First-principles data

| Crystal | Space group | Case | Method | Result | measured |
|---|---|---|---|---|---|
| TiW7 | P-4m2 | - | DFT (PBE) | ΔEf 0.05 eV/atom | - |
| TiAl3 | Cmmm | - | DFT (PBEsol) | electron-phonon coupling constant λ 0.310; electronic mean free path ℓ at 300 K 10.19 nm | - |
| Ru4Ti3Al | Im-3m | - | DFT (PBEsol) | average volume per atom 13.8 Å^3/atom | - |
| wurtzite boron nitride | - | P = 7.5 GPa | MACE-MPA-0 (machine-learned potential) | average volume per atom 5.8 Å^3/atom | BN (F-43m) at ambient pressure: volume 5.91 Å³/atom (diffraction) |